crystal & symmetry & case & functional & remark & result & measured \\
\hline
tetragonal zircon BiVO4 & I41/amd & element: Bi & r²SCAN, harmonic & - & lowest optical phonon at Γ (negative if imaginary) by r2SCAN 65 cm⁻¹; highest phonon at Γ without the LO shift by r2SCAN 877 cm⁻¹; lowest phonon among the waves that double the cell (negative if imaginary) by r2SCAN 32 cm⁻¹; most imaginary phonon (negative, or 0 if there is none) by r2SCAN 0 cm⁻¹; top of the phonon spectrum by r2SCAN 930 cm⁻¹; mean phonon frequency by r2SCAN 342 cm⁻¹ & highest zone-centre phonon = 858 cm⁻¹ (Raman) \\
Ta5V & Cmmm & - & r²SCAN & - & net magnetic moment 0.0 μB per atom & - \\
ordered Mg0.5Cd0.25Zn0.25O & I-42m & - & HSE06 & - & lattice thermal conductivity in its best direction at 300 K by the Boltzmann equation in HSE06 27.99 W/(m K); rise in the lattice thermal conductivity in HSE06 at 300 K with one isotope of each element 5.9 % & - \\
Cs2CdSnTe4 & I-4 & - & r²SCAN & - & formation energy -0.8 eV per atom & - \\
2H-CuAlO2 & - & - & DD-RSH-CAM with spin-orbit coupling & - & theoretical band gap 4.3 eV & - \\
Zr5CuSn3 & P63/mcm & - & G0W0 from r²SCAN & - & lifetime of electrons at 2 eV by G0W0 5.7 fs; inelastic mean free path of electrons at 2 eV by G0W0 1.5 nm; inelastic mean free path of electrons at 5 eV by G0W0 0.4 nm; lifetime of holes at 2 eV by G0W0 4.8 fs; inelastic mean free path of holes at 2 eV by G0W0 1.0 nm & - \\
InGaO3 II & - & - & B3LYP & - & theoretical band gap 3.4 eV & InGaO3 (β-Ga2O3 type, C2/m): band gap = 3.3 eV (approximate) \\
ordered Ga0.5Al0.5N & Pna21 & - & the Bethe-Salpeter equation for an X-ray absorption spectrum (on r²SCAN's bands) & at one of N's 2 sites & cross-section at the first peak of the N K edge by the Bethe-Salpeter equation 3.00 Mb & - \\
ScTa3O9 & P21/m & - & r²SCAN & - & net magnetic moment 0.0 μB per atom & - \\
InAlS3 & P61 & - & HSE06 with spin-orbit coupling where it matters, averaged at 300 K, over all directions & - & mean hole mass in HSE06 2.67 mₑ & - \\
MnP-type PtGe (011) surface & Pnma & - & r²SCAN & - & work function 4.8 eV & - \\
LiMg3Zn (010) surface & Cmcm & - & r²SCAN & - & work function 3.4 eV & - \\
Os3Te8 & R-3 & - & r²SCAN+rVV10 & - & shear modulus 58 GPa; Young's modulus 141 GPa & - \\
B3 BeSe & - & - & PBEsol, with the gap widened to HSE06's & - & electronic permittivity with the gap widened to HSE06's 5.5; static permittivity with the gap widened to HSE06's 7.2 & - \\
InAlO3 & P63/mmc & - & a calculation of effective masses (r²SCAN on HSE06's structure, without spin-orbit coupling) & - & holes' distance to the next band at their edge 0.52 eV & - \\
Li4FeSi2O7 & Cc & - & r²SCAN+U & without LO-TO splitting & highest zone-center phonon frequency 1011 cm⁻¹ & - \\
ScSbTe3 & Pnma & - & r²SCAN+rVV10 & - & lattice thermal conductivity in its best direction at 300 K by the Boltzmann equation in r2SCAN 2.17 W/(m K) & - \\
Mg3MnNi2 & Fd-3m & transition: Curie & r²SCAN disordered spins & - & mean-field Curie temperature from disordered spins 247 K & - \\
BeP2 & C2/c & - & r²SCAN & - & formation energy -0.4 eV per atom & - \\
ZnGa2S4 & P-42m & - & r²SCAN & - & lattice thermal conductivity in its best direction at 300 K by the Boltzmann equation in r2SCAN 16.70 W/(m K) & - \\
Na5AsS4Br2 & Amm2 & - & r²SCAN+rVV10 & - & volume 25 Å³ per atom & - \\
LiCuO (110) surface & I4/mmm & - & r²SCAN & - & ionization potential 3.9 eV & - \\
ErZnAl & P63/mmc & - & r²SCAN & - & density 7.20 g/cm³; energy above competing phases 27 meV/atom; states at Fermi level 0.60 per eV per atom & - \\
pyrophanite (MnTiO3) & R-3 & - & r²SCAN & - & free path beyond which half of the heat is carried at 300 K by the Boltzmann equation in r2SCAN 44.0 nm; share of the heat-carrying phonons' scattering that is by four-phonon collisions at 300 K by the Boltzmann equation in r2SCAN 6.2 % & - \\